Computed values

At the HSE06 level, orthorhombic Be2TeSe (space group Pna21) shows an average volume per atom of 19.6 A^3/atom.

At the r2SCAN level, trigonal Co2AlGe2 (space group P-3m1) shows an average volume per atom of 13.2 A^3/atom.

According to r2SCAN, orthorhombic Cs2K2O (space group Cmcm) has an average volume per atom of 49.8 A^3/atom.

According to HSE06, rhombohedral CuTi3S6 (space group R-3) has an average volume per atom of 17.8 A^3/atom.

According to r2SCAN+U, BaMnO3 (space group P63cm) has an average volume per atom of 13.8 A^3/atom. Experiment gives it a volume of 13.46 Å³/atom (diffraction).

At the r2SCAN+U level, K3NiO4 (space group Fmm2) shows an average volume per atom of 17.1 A^3/atom.

According to r2SCAN, tetragonal LiFe3AlSi3N8 (space group P-4) has an average volume per atom of 10.2 A^3/atom.

At the r2SCAN+rVV10 level, orthorhombic Cu2ZnI4 (space group Cmcm) shows an average volume per atom of 30.9 A^3/atom.

According to r2SCAN, orthorhombic YScGaSbO7 (space group Imma) has an average volume per atom of 11.5 A^3/atom.

According to r2SCAN, Ge2Nb2N5 (space group P63/mmc) has an average volume per atom of 11.6 A^3/atom.

At the r2SCAN level, cubic Na6RhH8 (space group Fm-3m) shows an average volume per atom of 13.1 A^3/atom.

According to r2SCAN+rVV10, trigonal MgCdS2 (space group P3m1) has an average volume per atom of 23.7 A^3/atom.

According to r2SCAN+rVV10, SnF3 (space group R-3c) has an average volume per atom of 18.9 A^3/atom.

At the r2SCAN level, hexagonal LiPd (space group P-6m2) shows an average volume per atom of 13.7 A^3/atom. Experimentally, it has a volume of 13.85 Å³/atom (diffraction).

At the r2SCAN level, tetragonal HfTi2TaN4 (space group I4/mmm) shows an average volume per atom of 10.4 A^3/atom.

According to r2SCAN, tetragonal ScTiH4 (space group P4/mmm) has an average volume per atom of 8.1 A^3/atom.

At the r2SCAN+rVV10 level, tetragonal TiP2O7 (space group P4bm) shows an average volume per atom of 14.1 A^3/atom.

At the r2SCAN level, cubic La4NiTe4 (space group P-43m) shows an average volume per atom of 31.2 A^3/atom.

According to r2SCANh, rhombohedral TlLaS2 (space group R-3m) has an average volume per atom of 29.4 A^3/atom.

According to r2SCAN+rVV10, CdBe2Te3 (space group P42/mnm) has an average volume per atom of 27.1 A^3/atom.

According to r2SCAN, trigonal Na5Al(PO4)2F2 (space group P-3) has an average volume per atom of 11.5 A^3/atom.

At the r2SCAN level, ScMgIr2 (space group Fm-3m) shows an average volume per atom of 15.7 A^3/atom.

According to PBEsol, hexagonal WRe3C2 (space group P63/mmc) has an average volume per atom of 11.6 A^3/atom.

According to r2SCAN+U, tetragonal TaVO4 (space group I41md) has an average volume per atom of 11.1 A^3/atom.